According to PBEsol+D3(BJ), zinc-blende GaP (F-43m) (-2% biaxial strain in the (001) plane) has an E_strained − E_unstrained of 7.470 meV/atom and a direction-averaged in-plane stress σip (positive for tension) of -2.990 GPa.
At the DFT (LDA) level, hcp Ni (4.5 GPa) (remark: doubtful) shows a Fermi-surface average of vF of 2.056 10⁵ m/s.
Measurements on unstrained GaN (zincblende, F-43m) find a band gap of 3.23 eV (direct, modulated photoreflectance). At the DFT (PBEsol) level, β-GaN (at the lattice parameters of AlN) shows a calculated band gap of 2.24 eV.
According to DFT (PBEsol), a 2D sheet of MoSTe (uniaxial Δa/a0 = +1%, with a the shortest lattice vector) (remark: doubtful) has an electron effective mass of 0.70 mₑ.
At the PBE+U level, K4Cu3NiF12 (Im-3m) shows a highest spin magnetic moment among all atomic sites of 1.800 Bohr magnetons.
Experimentally, AlN (F-43m) has a highest zone-centre phonon of 646 cm⁻¹ (film, infrared spectroscopic ellipsometry). According to r2SCAN+D3(BJ), wurtzite AlN (P6₃mc) (biaxial ε∥ = -0.75%, (0001) plane) (remark: without LO-TO splitting) has a highest optical phonon frequency at Γ of 753 cm-1.
According to DFT (r2SCAN), ordered Ga₀.₅Al₁.₅O₃ (R3) (biaxial ε∥ = +1.5%, (0001) plane) has a lowest optical phonon frequency at Γ (imaginary shown as negative) of 214.5 cm-1.
According to PET-OMAD-S (machine-learned potential), Sn4PbGeTe6 (C2/m) has a formation energy of -0.27 eV atom⁻¹.
At the revPBE level, Zn₂CdMg₃S₆ (P3m1) (remark: doubtful: it includes the strain energy of another functional's geometry) shows a formation energy of -1.04 eV atom⁻¹.
At the TPSS level, Ni₁₃Y₃B₂ (P6/mmm) (biaxial ε∥ = +1.5%, (0001) plane) shows a DOS within ~0.4 eV of EF of 0.786 states/eV per atom, a spin polarization P close to the Fermi level of -17.83 %, a highest spin magnetic moment among all atomic sites of 0.287 Bohr magnetons, an E_strained − E_unstrained of 5.016 meV/atom and a direction-averaged in-plane stress σip (positive for tension) of 4.293 GPa.
At the PBE+D3(BJ) level, WNbS₂Te₂ (P3m1) (uniaxial [1-100] strain of +1%) shows a unit cell dimension a of 3.417 Å, a c-axis lattice parameter of 12.87 Å, a calculated density of 7.650 g/cm^3, an average nearest-neighbor distance ⟨dNN⟩ of 2.546 Å, a shortest bond length from Nb to its first coordination sphere of 2.441 Å and a first-shell Nb bond distance (max.) of 2.452 Å.
At the DFT (PBEsol) level, NiCoSbI (P3m1) shows a calculated density of 8.624 g/cm^3, an average nearest-neighbor distance ⟨dNN⟩ of 2.562 Å, a unit cell dimension a of 3.916 Å, a c-axis lattice parameter of 5.310 Å and a mean bond length between the Co site and its 8 nearest neighbours of 2.609 Å.
At the DFT (PBE) level, InTlSSe (P4/mmm) (0.5 GPa) shows a mean atomic volume of 25.1 A^3/atom.
At the DFT (PBEsol) level, a 2D sheet of C (uniaxial strain εyy = -2%, y in-plane and ⊥ shortest lattice vector) (remark: doubtful: the k-mesh, or the interpolation on it, may be too coarse) shows an average nearest-neighbor distance ⟨dNN⟩ of 1.397 Å, a shortest bond length from C to its first coordination sphere of 1.397 Å, a first-shell C bond distance (max.) of 1.416 Å and an in-plane lateral strain of 0.457 %.
At the DFT (LDA) level, ZrSe2 (Fm-3m) (remark: doubtful: it includes the strain energy of another functional's geometry) shows a structural energy difference relative to the P42/nmc form of 57.85 meV/atom.
At the GW (G₀W₀@PBEsol) level, ordered In₀.₇₅Al₀.₂₅N (P3m1) shows a calculated lowest direct band-gap energy E_dir of 0.769 eV.